DFT-PBEsol run on CsCl-type RbBr (Pm-3m) finished: computed smallest direct gap = 4.309 eV [measured: RbBr (rocksalt, Fm-3m): band gap 7.4 eV]
DFT-HSE06 run on cubic LaAlO₃, +1.5% uniaxial strain along [110] finished: computed smallest direct gap = 4.815 eV [measured: unstrained LaAlO3 (perovskite, R-3c): band gap 5.6 eV]
DFT-r2SCAN run on SrZnO₂ (Pnma) finished: computed smallest direct gap = 2.778 eV [measured: SrZnO2 (Pnma): band gap 3.95 eV (nanostructure, optical absorption edge)]
GW (G₀W₀@LDA) run on ordered Hf₀.₅Zr₀.₅O₂ (P4̄m2) finished: computed smallest direct gap = 6.111 eV
TPSS run on BiSbO₄ (Cmmm), +2.4% uniaxial strain along [010] finished: computed smallest direct gap = 2.043 eV
vdW-DF run on ordered Mg₀.₇₅Cd₀.₂₅F₂ (Cmmm), +4.5% uniaxial strain along [100], other dimensions held finished: computed smallest direct gap = 5.367 eV
GLLB-SC run on ordered Ba₀.₅Ca₀.₅ZrO₃ (Imm2), -2.25% uniaxial strain along [100] finished: computed smallest direct gap = 6.781 eV
DFT-HSE06 run on La₂OSe₂, freestanding sheet finished: computed smallest direct gap = 0.980 eV
rev-vdW-DF2 run on hexagonal BN, -2.4% uniaxial strain along [1-100] (remark: doubtful: the cells may differ in a second way, such as a distortion that only some of them made, so their differences needn't come from the stated change) finished: computed smallest direct gap = 3.569 eV [measured: BN (hexagonal (h-BN), P63/mmc): smallest direct gap 6.4 eV (film, 300 K, photocurrent spectroscopy)]
GW (G₀W₀@PBE) run on rutile GeO₂, -3% biaxial strain in the (001) plane finished: computed smallest direct gap = 3.472 eV [measured: unstrained GeO2 (rutile, P42/mnm): band gap 4.68 eV]
DFT-PBE run on AgAlSeTe (Cc), -2.4% biaxial strain in the (001) plane finished: computed smallest direct gap = 1.060 eV
DFT-r2SCAN run on ordered Cs₀.₅Li₀.₅Se (P6₃/mmc) finished: computed smallest direct gap = 1.820 eV
DFT-PBEsol run on ordered In₀.₇₅Al₀.₂₅P₀.₇₅As₀.₂₅ (P3m1), +0.75% uniaxial strain along [0001] finished: computed smallest direct gap = 0.500 eV
LDA (VWN) run on SnAs₂Se₄, freestanding sheet, on the lattice of SnSc2Se4 finished: computed smallest direct gap = 0.352 eV
HSE06@PBE run on CaMgCd2Cl8 (P2/m), +3.38% shear strain between [010] and [100] finished: computed smallest direct gap = 5.122 eV
HSE06@PBE run on beta-Si₃N₄, +2.4% uniaxial strain along [0001] finished: computed smallest direct gap = 5.567 eV [measured: unstrained Si3N4 (c (cubic), Fd-3m): band gap 4.8 eV]
GW (G₀W₀@PBE) run on ordered W₀.₅Mo₀.₅Se₂ (Cc) finished: computed smallest direct gap = 1.439 eV [measured: W0.5Mo0.5Se2 (alloy, P63/mmc): smallest direct gap 1.56 eV (optical absorption at room temperature)]
DFT-r2SCAN run on ScInGaN3 (P-3m1), on the lattice of ScInAlN3 finished: computed smallest direct gap = 1.620 eV
DFT-PBE run on 6H-SiC (P63mc), started as P63mc finished: computed smallest direct gap = 3.127 eV [measured: SiC (3C, F-43m): smallest direct gap 6.0 eV (298 K)]
HSE06@PBE run on TlInBi2F8 (Cm) finished: computed smallest direct gap = 4.540 eV
DFT-PBEsol run on In₃Al₂GaSe₄Te₂, freestanding sheet, +1.5% uniaxial strain along a shortest lattice vector finished: computed smallest direct gap = 1.551 eV
r²SCAN+rVV10 run on Na2TeCl3Br3 (R3m) finished: computed smallest direct gap = 2.611 eV
HSE06@PBE run on Cs₄Au₆S₅ (P31m), +1.5% uniaxial strain along [0001], other dimensions held finished: computed smallest direct gap = 3.172 eV
DFT-PBE run on SnSiO4 (P2), +0.8% biaxial strain in the (100) plane finished: computed smallest direct gap = 2.058 eV